Computed values

1. graphite (C) (P63/mmc): rVV10 average volume per atom 8.9 Å3/atom; vs expt.: volume = 8.82 Å³/atom (diffraction)
2. SrMg4Ti (P-6m2), neutral antisite Ti on the Mg sublattice (next to 6 Mg), 36-atom supercell, elemental reference states: LDA energy of formation 1.65 eV
3. Cu2Al3 (0001) surface (P-3m1), t_film = 20.0 Å: PBEsol average nearest-neighbor distance 2.467 Å, film thickness measured between the outermost atomic centers 18.53 Å, smallest interatomic separation 2.421 Å
4. MoSi (P213), (001) surface, 7.3 Å film: PBEsol surface energy σ 2.46 J m⁻²
5. ThCr2Si2-type BaCo2As2 (101) surface, t_film = 3.8 Å: LDA near-Fermi-level density of states (DOS, window half-width ≈ 0.2 eV) 1.022 states/eV per atom, spin polarization near E_F -59.32 %, largest local magnetic moment (spin contribution) 0.793 Bohr magnetons
6. AgCdSb3 (I4mm), atomically thin sheet, 3 ML: LDA cleaving energy 0.49 J m⁻²
7. NbMo2CN2 (P3m1), neutral N interstitial, 24-atom cell, from the pure elements: PBE energy of formation 3.62 eV
8. LaCo2Ge (R-3m), (11-20) surface, 6.1 Å film: LDA near-Fermi-level density of states (DOS, window half-width ≈ 0.2 eV) 0.821 states/eV per atom
9. CdZnO2 (P-4m2), neutral vacancy on the Zn sublattice, 32-atom supercell, elemental reference states: PBE energy of formation 5.33 eV
10. D022 TiAl3 (I4/mmm), Ti-site Hf, 1-in-9 replacement: RPBE near-Fermi-level density of states (DOS, window half-width ≈ 0.4 eV) 0.429 states/eV per atom
11. Sc5AlN6 (100) surface (C2/m), t_film = 19.9 Å: HSE06+D3(BJ) ionization potential 3.85 eV
12. ZrSSe (P3m1), sheet, 5 layers: rev-vdW-DF2 electron effective mass 0.43 m₀
13. CdI2-type HfSe2, atomically thin sheet, 5 ML: PBE+D3(BJ) electron affinity χ 5.09 eV
14. InGa2As3 (Imm2): LDA a-axis lattice constant 4.067 Å, unit-cell parameter b 12.21 Å, lattice parameter c 5.765 Å, D_calc 5.559 g cm⁻³, average nearest-neighbor distance 2.461 Å, smallest interatomic separation 2.437 Å
15. MnNiCl2Br2 (C2/m), sheet, 2 layers: rVV10 largest local magnetic moment (spin contribution) 4.323 Bohr magnetons
16. Cs2PtBr6, (110) slab, approximately 8 Å thick, indexed in the ordered unit cell, with I on the outermost Br sites: PBE theoretical minimum direct band gap 1.037 eV
17. BaSrHfTiO6 (I-4): PBEsol electron effective mass 0.65 m₀
18. CdCl2 (R-3m), atomically thin sheet, layer number N = 1: r²SCAN+D4 electron affinity χ 3.67 eV
19. CdZnS2 (P3m1), neutral vacancy on the Cd sublattice, 36-atom supercell, elemental reference states: PBEsol (remark: doubtful: it includes the strain energy of another functional's geometry) energy of formation 3.91 eV
20. Sn3SiO8 (C2/m): PBEsol E_form -1.97 eV/atom
21. In2AlGaO6 (Cm): LDA E_form -2.24 eV/atom
22. hexagonal GaS, Ga-site Cd, 25% Cd doping: PBE+D3(BJ) (remark: doubtful) mean dopant-site bond length (CN = 4) 2.492 Å, change in cell volume per atom 2.916 %
23. HfGeO4 (Cmmm), (100) surface, 6.5 Å film: MACE-MPA-0 (machine-learned potential) surface energy σ 0.51 J m⁻²
24. SiO2, (0001) slab, about 7 Å thick, with sulfur in place of the outermost oxygen: PBE theoretical band gap 2.82 eV
25. GeSi3 (001) surface (P2/m), 13.4-Å-thick slab passivated with hydrogen: PBE0@PBE electron affinity χ 3.14 eV
26. wurtzite LiBr (P63mc): PBE theoretical band gap 4.97 eV; vs expt.: LiBr (NaCl structure, Fm-3m): band gap = 7.6 eV
27. D023 ZrAl3 (I4/mmm): BLYP theoretical band gap 0.00 eV; vs expt.: band gap = 0 eV (tetragonal, a metal, no gap)
28. LiAg, (110) film, about 11 Å thick: PW91 near-Fermi-level density of states (DOS, window half-width ≈ 0.2 eV) 0.306 states/eV per atom
29. In3PAsSb (100) surface (Imm2), t_film = 8.9 Å: PBE ionization potential 4.69 eV
30. zinc-blende AlP (F-43m), (110) surface, 17.4 Å film: PBE+D3(BJ) (remark: doubtful: it includes the strain energy of another functional's geometry) surface energy σ 1.16 J m⁻²
31. Bi2TeSe2 (C2/m), atomically thin sheet, layer number N = 1: PBE+D3(BJ) ionization potential 5.51 eV
32. AlB3N4 (Pm): rev-vdW-DF2 a-axis lattice constant 4.471 Å, unit-cell parameter b 2.631 Å, lattice parameter c 5.221 Å